{"compound": "AgZn2GaO4", "space_group": "I-42m", "method": "DFT (r2SCAN)", "V/N [Å3/atom]": 12.6}
{"compound": "palladium silicide Pd4Si", "space_group": "No. 65", "method": "DFT (r2SCAN)", "V/N [Å3/atom]": 15.2}
{"compound": "osmium tungsten telluride OsW2Te4", "space_group": "No. 12", "method": "r²SCAN+rVV10", "V/N [Å3/atom]": 21.9}
{"compound": "Na4TeO5", "space_group": "P-1", "method": "DFT (r2SCAN)", "V/N [Å3/atom]": 12.1, "measured": "volume 11.88 Å³/atom (diffraction)"}
{"compound": "lutetium indium oxide Lu4In2O9", "space_group": "No. 165", "method": "hybrid DFT (HSE06)", "V/N [Å3/atom]": 13.4}
{"compound": "TeO2", "space_group": "No. 19", "method": "r²SCAN+D4", "V/N [Å3/atom]": 15.4, "measured": "volume 15.23 Å³/atom (diffraction)"}
{"compound": "Cs2SiP2", "space_group": "No. 72", "method": "DFT (r2SCAN)", "V/N [Å3/atom]": 33.4, "measured": "volume 32.66 Å³/atom (diffraction)"}
{"compound": "Li2Te", "space_group": "P63/mmc", "method": "r²SCAN+rVV10", "V/N [Å3/atom]": 22.8, "measured": "Li2Te (Fm-3m): volume 22.93 Å³/atom (diffraction)"}
{"compound": "AlB2-type TaB2", "space_group": "No. 191", "method": "DFT-PBEsol", "V/N [Å3/atom]": 9.0, "measured": "volume 8.90 Å³/atom (diffraction)"}
{"compound": "lithium nickel oxide LiNi4O5", "space_group": "No. 12", "method": "DFT (r2SCAN)", "V/N [Å3/atom]": 8.7}
{"compound": "ScCoB2", "space_group": "Cmcm", "method": "DFT-PBEsol", "V/N [Å3/atom]": 9.8}
{"compound": "silver scandium selenide AgScSe2", "space_group": "No. 166", "method": "DFT (r2SCAN)", "V/N [Å3/atom]": 22.0}
{"compound": "Ga3La2KGe5As4O2", "space_group": "No. 11", "method": "hybrid DFT (HSE06)", "V/N [Å3/atom]": 22.8}
{"compound": "CaLuAlSi2", "space_group": "Pnma", "method": "DFT (r2SCAN)", "V/N [Å3/atom]": 20.0}
{"compound": "Cu4MgLi7Ge3Si", "space_group": "No. 111", "method": "r²SCAN+rVV10", "V/N [Å3/atom]": 12.9}
{"compound": "Mo-In-Ga compound Mo2In8Ga", "space_group": "No. 123", "method": "DFT (r2SCAN)", "V/N [Å3/atom]": 24.3}
{"compound": "Cd2Se3S", "space_group": "No. 4", "method": "r²SCAN+rVV10", "V/N [Å3/atom]": 23.5}
{"compound": "barium indium selenide Ba4In2Se5", "space_group": "No. 166", "method": "DFT (r2SCAN)", "V/N [Å3/atom]": 34.5}
{"compound": "LiGaTe2", "space_group": "P3m1", "method": "r²SCAN+rVV10", "V/N [Å3/atom]": 28.8}
{"compound": "W15Te6Se14S10", "space_group": "No. 174", "method": "HSE06+D3", "V/N [Å3/atom]": 19.6}
{"compound": "rubidium bismuth fluoride RbBiF4", "space_group": "No. 62", "method": "DFT (r2SCAN)", "V/N [Å3/atom]": 16.0}
{"compound": "Lu-Ni-Cd compound LuNi2Cd", "space_group": "No. 225", "method": "DFT (r2SCAN)", "V/N [Å3/atom]": 16.0}
{"compound": "Cu14ZnSi4", "space_group": "I-42d", "method": "DFT (r2SCAN)", "V/N [Å3/atom]": 11.8}
{"compound": "GeSiAs", "space_group": "No. 166", "method": "r²SCAN+D4", "V/N [Å3/atom]": 22.9}
{"compound": "lead indium oxide PbIn2O4", "space_group": "No. 62", "method": "r²SCAN+rVV10", "V/N [Å3/atom]": 13.4}
{"compound": "magnesium nickel manganese oxide Mg3Ni3MnO8", "space_group": "No. 166", "method": "r²SCAN+U", "V/N [Å3/atom]": 9.7}
{"compound": "B2P2H10", "space_group": "No. 1", "method": "r²SCAN+rVV10", "V/N [Å3/atom]": 10.0}
{"compound": "Li2InGa2Ge2P", "space_group": "P3m1", "method": "vdW-DF3-opt2", "V/N [Å3/atom]": 19.8}
{"compound": "Hg2PoTe", "space_group": "No. 122", "method": "r²SCAN+rVV10", "V/N [Å3/atom]": 36.3}
{"compound": "Li5SrMgBi2Sb", "space_group": "R3m", "method": "HSE06+D3", "V/N [Å3/atom]": 21.1}
{"compound": "indium aluminum nitride In2AlN3", "space_group": "No. 9", "method": "r²SCANh", "V/N [Å3/atom]": 13.5}
{"compound": "lead bismuth oxide Pb3Bi4O9", "space_group": "No. 146", "method": "hybrid DFT (HSE06)", "V/N [Å3/atom]": 21.2}